LAK run on AgHgO2PS2 (C2, no. 5) (remark: doubtful: it relaxed to a cell whose proportions differ from the given one's by over 8%) finished: volume = 20.3 A^3/atom
PET-MAD-S 1.6 (machine-learned potential) run on F6InPd (P2/c, no. 13) finished: isotropic aggregate VS = 2.170 km s⁻¹, Debye temperature (elastic) = 298.2 K
r²SCAN run on Cu3Au-type Ni3Pt, magnetic ordering: ferromagnetic finished: average DOS within approximately ±0.4 eV of the Fermi level = 1.161 states/eV per atom, spin polarisation in the vicinity of the Fermi level = -70.89 %, maximum local spin moment = 0.852 Bohr magnetons
rVV10 run on HfNbPt2Se8 (C2/m, no. 12) finished: B0 = 42 GPa
PBEsol run on SZn (P63/mmc, no. 194) finished: volume = 16.0 A^3/atom; vs measured: SZn (16-layer polytype, P63mc): volume 19.78 Å³/atom (diffraction)
PET-MAD-S 1.6 (machine-learned potential) run on AgBiCsRb (Amm2, no. 38) finished: Debye temperature (elastic) = 102.4 K
SCAN run on TaNiGa (P-62m), on the lattice of ZrNiGa finished: average DOS within approximately ±0.2 eV of the Fermi level = 0.830 states/eV per atom
MACE-MPA-0 (machine-learned potential) run on BaIn2P2Sr (P-3m1, no. 164) finished: elastic stiffness coefficient c44 = 22.43 GPa, ν (Hill average) = 0.263, polycrystalline longitudinal elastic wave velocity vl = 3.705 km s⁻¹, isotropic aggregate VS = 2.102 km s⁻¹, Debye temperature (elastic) = 225.0 K
v2-sregTM run on Ga2NiRuZr8 (P422, no. 89) (remark: doubtful: the average over energy may be far from the value at the Fermi level itself, and can even change the other way) finished: average DOS within approximately ±0.4 eV of the Fermi level = 1.220 states/eV per atom
r²SCAN run on PdSe3SnTe (P21, no. 4), -2% [010] uniaxial strain finished: strain energy = 2.243 meV atom⁻¹, axial stress under uniaxial loading (tensile positive) = -1.384 GPa
r²SCAN run on Cd4MnPd5 (P4/mmm, no. 123), magnetic ordering: ferromagnetic finished: average DOS within approximately ±0.4 eV of the Fermi level = 0.290 states/eV per atom, spin polarisation in the vicinity of the Fermi level = -8.73 %, maximum local spin moment = 3.980 Bohr magnetons
r2SCAN+rVV10 run on Se6SnTe2Ti3 (P3m1, no. 156), 4.5 GPa finished: theoretical band-gap energy = 0.00 eV